Simulation summary

AMSET without the carriers' screening of phonons (r2SCAN's bands fitted to HSE06's, with spin-orbit coupling) run on Cu2GeO3 [Cmc2_1, #36], temperature: 600, bands: hse06, carriers: holes, doping: 19 finished: p-type Seebeck coefficient S (10¹⁹ cm⁻³, 600 K, AMSET) = 472 uV/K, AMSET-calculated p-type power factor maximized over carrier concentration at 600 K = 3.5 μW/(cm K²), p-type PF_max (AMSET, best axis, 600 K) = 6.6 μW/(cm K²), AMSET p-type PF_best/PF_worst at 600 K and the optimal doping for the best axis = 19.6, p-type zT_max at 600 K for an assumed κ_lat = 0.18
r2SCAN+rVV10, from the Fermi surface run on In3Se4 [C2/m, #12] finished: average Drude plasma frequency = 3.58 eV
r2SCAN run on Pu2C3-type Th2C3 finished: middle principal plasma frequency normalised by the highest = 1, solar-weighted absorptance of a planar surface = 49 %, light transmittance τv of a layer of thickness 10 nm under daylight illumination = 25 %, −Re(ε)/Im(ε) at a wavelength of 633 nm = 0.00, R(633 nm) = 44 %, reflectance difference between polarizations at 633 nm = 0 points
LDA run on LaPtO [Cmcm, #63] finished: E_form = -2.18 eV atom⁻¹
r2SCAN+rVV10 run on CdBe2Te3 [Cc, #9], (101)-oriented surface finished: surface energy = 0.46 J/m^2
r2SCAN+U+rVV10 run on Ba2SrNi3O9 [R-3c] finished: calculated bandgap energy = 0.94 eV
r2SCAN run on Ag2MgGeTe4 [I-4, #82], temperature: 300 finished: c-axis lattice thermal conductivity at 300 K from the Boltzmann transport equation with r2SCAN = 1.06 W/m·K
perturbation theory (r2SCAN) run on Sc3InS6 [R3, #146] finished: high-frequency dielectric constant used as input to AMSET = 7.6
HSE06 run on ZnCo2Se4 [C2/m] finished: calculated bandgap energy = 0.12 eV
r2SCAN+rVV10 run on MgGa2SiP4 [I-42m, #121] finished: cell volume per atom = 20.4 Å3/atom
r2SCAN run on TiRhPt6BeSi [Imm2], (100) surface finished: work function Φ = 5.03 eV
G₀W₀@r2SCAN run on Na2InIrS4 [R-3m, #166], start: r²SCAN finished: lowest direct QP gap from one-shot GW starting from r2SCAN = 2.50 eV, direct QP gap minus fundamental QP gap (G_0W_0 from r2SCAN) = 0.20 eV
r2SCAN run on cubic ScB12, (331)-oriented surface finished: surface energy = 2.69 J/m^2
r2SCAN run on NaAl4W3Re4O27 [P2_1, #4], (001)-oriented surface finished: surface energy = 1.13 J/m^2
PBEsol run on KTlSc4Te8 [R3m, #160] finished: magnetization M = 0.00 μB per atom
r2SCAN+rVV10 run on Sc2SbTe [Pmma, #51] finished: bulk modulus B0 = 72 GPa
r2SCAN run on MgHf3N [Cmcm] finished: density = 10.73 g/cm³, energy above the lowest-energy combination of other phases = 99 meV atom⁻¹, cohesive energy of the solid = 5.86 eV atom⁻¹, DOS at EF = 0.52 per eV per atom
r2SCAN run on TiNiZn2 [F-43m, #216], (110)-oriented surface, NM calculation finished: surface energy = 1.79 J/m^2
TASK run on GaS [P-3m1, #164] finished: TASK-calculated energy separation between the lowest direct gap and the fundamental gap = 0.12 eV
Meep, on r2SCAN with the gap of HSE06 run on Ca3Ag4I10 [P-1], gap: HSE06, wavelength: 193, period: 100, width: 30, height: 150 finished: wire-grid PER at 193 nm = 37.3 dB, WGP transmittance at 193 nm = 28 %
r2SCAN run on Ca3MgB8O16 [P21] finished: cell volume per atom = 8.7 Å3/atom
AMSET without the carriers' screening of phonons (r2SCAN's bands fitted to HSE06's, with spin-orbit coupling) run on BiCuOSe [P4/nmm] finished: polar optical phonon (POP) fraction of intrinsic hole scattering at 300 K = 97 %, AMSET p-type PF_best/PF_worst at 300 K and the optimal doping for the best axis = 2.9, p-type PF_max (AMSET, best axis, 300 K) = 17.1 μW/(cm K²), AMSET electrical conductivity at 300 K for a hole concentration of 10¹⁹ cm⁻³ = 29 S/cm, μh (p = 10¹⁹ cm⁻³, 300 K, AMSET) = 18 cm²/Vs
r2SCAN+rVV10 run on Cs3H2I [P-3m1] finished: cell volume per atom = 38.8 Å3/atom
r2SCAN run on MgGa4Se7 [Imm2, #44] finished: density = 4.62 g/cm³, energy above the lowest-energy combination of other phases = 39 meV atom⁻¹, cohesive energy of the solid = 3.37 eV atom⁻¹
r2SCAN run on YAlO3 [P6_3cm, #185] finished: density = 4.66 g/cm³, energy above the lowest-energy combination of other phases = 98 meV atom⁻¹, cohesive energy of the solid = 6.79 eV atom⁻¹ [experiment: YAlO3 (Pnma): density 5.37 g/cm³ (298 K, Ce-activated)]
PBEsol run on BaAu5 [P6/mmm, #191] finished: cell volume per atom = 21.4 Å3/atom [experiment: volume 21.23 Å³/atom (diffraction)]
r2SCAN+U run on Gd7Mo7O30 [R-3] (remark: the magnetic order is undecided) finished: largest site-resolved magnetic moment = 6.92 Bohr magnetons, μ0M = 0.99 T, magnetic energy difference ΔE = E_other − EFM (lowest-energy other order) = -5 meV per magnetic atom
r2SCAN run on NaTaSi2N4 [P6_3/mmc, #194] finished: density = 6.25 g/cm³, energy above the lowest-energy combination of other phases = 223 meV atom⁻¹, cohesive energy of the solid = 5.72 eV atom⁻¹, DOS at EF = 0.07 per eV per atom
r2SCAN run on Nb3VNi2 [Fmm2] finished: rigidity modulus = 69 GPa, Young's modulus = 184 GPa
PBEsol run on YOs2Ge2 [I4/mmm, #139] finished: magnetization M = 0.00 μB per atom
r2SCAN+rVV10 run on Al2SiAs2Se2 [P-42m, #111], (101)-oriented surface (remark: may be polar) finished: surface energy = 0.80 J/m^2
phonons alone in r2SCAN, at 300 K run on PdAs2 [Pa-3] finished: electron mean free path λ at 300 K (r2SCAN) = 36.9 nm